| compound | space group | functional | result | measured |
|---|---|---|---|---|
| SnNF | F-43m | PBEsol | Poisson's ratio ν_H in the Hill approximation 0.286; v_L (polycrystal) 6.118 km/s; transverse wave speed c_T in a polycrystalline solid 3.350 km/s; Debye temperature (elastic) 487.1 K | - |
| galena (PbS) | Fm-3m | r²SCAN | Poisson's ratio ν_H in the Hill approximation 0.267; v_L (polycrystal) 3.743 km/s; transverse wave speed c_T in a polycrystalline solid 2.112 km/s; Debye temperature (elastic) 234.8 K | Poisson's ratio = 0.27 (cubic, polycrystal, 293 K), longitudinal speed of sound = 3460 m/s (NaCl type), transverse speed of sound = 1900 m/s (300 K, ultrasonic pulse-echo), Debye temperature = 228 K |
| 3C-SiC | F-43m | PBEsol | Poisson's ratio ν_H in the Hill approximation 0.173; estimated Vickers hardness (empirical correlation) 27.98 GPa; v_L (polycrystal) 12.11 km/s; transverse wave speed c_T in a polycrystalline solid 7.612 km/s; Debye temperature (elastic) 1143 K | Poisson's ratio = 0.14 (3C (β)), Knoop hardness = 2540 kgf/mm² (beta, CVD, 500 g load), longitudinal speed of sound = 11.2 km/s (cubic), Debye temperature = 1200 K (3C); SiC (phase not stated): transverse speed of sound = 7.2 km/s (ceramic, armour-grade tile, density 3.155 g/cm3, ultrasonic) |
| 3C-GaP | - | r²SCAN | Poisson's ratio ν_H in the Hill approximation 0.236; estimated Vickers hardness (empirical correlation) 8.670 GPa; v_L (polycrystal) 6.337 km/s; transverse wave speed c_T in a polycrystalline solid 3.726 km/s; Debye temperature (elastic) 451.4 K | Poisson's ratio = 0.307 (zincblende), Knoop hardness = 964 kgf/mm² (zincblende), longitudinal speed of sound = 6.32 km/s (298 K), transverse speed of sound = 3.75 km/s, Debye temperature = 460 K (zincblende, 0 K) |
| rock-salt GeTe | - | PBEsol | Poisson's ratio ν_H in the Hill approximation 0.178; v_L (polycrystal) 4.272 km/s; transverse wave speed c_T in a polycrystalline solid 2.674 km/s; Debye temperature (elastic) 297.0 K | GeTe (R3m): longitudinal speed of sound = 3.3 km/s (polycrystal, resonant ultrasound spectroscopy), transverse speed of sound = 1.8 km/s (polycrystal, resonant ultrasound spectroscopy); GeTe (rhombohedral, R3m): Poisson's ratio = 0.25 (ceramic, 300 K, derived from ultrasonic sound velocities); GeTe (trigonal, distorted NaCl, R3m): Debye temperature = 205 K (calorimetric, 3-D Debye fit to heat capacity, 50 K to room temperature) |
| Sn3As4 | P-43m | r2SCAN+SOC | Poisson's ratio ν_H in the Hill approximation 0.253; v_L (polycrystal) 3.712 km/s; transverse wave speed c_T in a polycrystalline solid 2.134 km/s; Debye temperature (elastic) 232.1 K | - |
| Ag3Sn | Pm-3m | LDA | Poisson's ratio ν_H in the Hill approximation 0.386; v_L (polycrystal) 3.837 km/s; transverse wave speed c_T in a polycrystalline solid 1.656 km/s; Debye temperature (elastic) 214.3 K | - |
| cubic PbTiO3 | Pm-3m | r2SCAN+SOC | Poisson's ratio ν_H in the Hill approximation 0.273; v_L (polycrystal) 6.382 km/s; transverse wave speed c_T in a polycrystalline solid 3.569 km/s; Debye temperature (elastic) 514.9 K | PbTiO3 (tetragonal perovskite, P4mm): Poisson's ratio = 0.2; PbTiO3 (P4mm): Debye temperature = 337 K (polycrystal, calorimetric, specific heat) |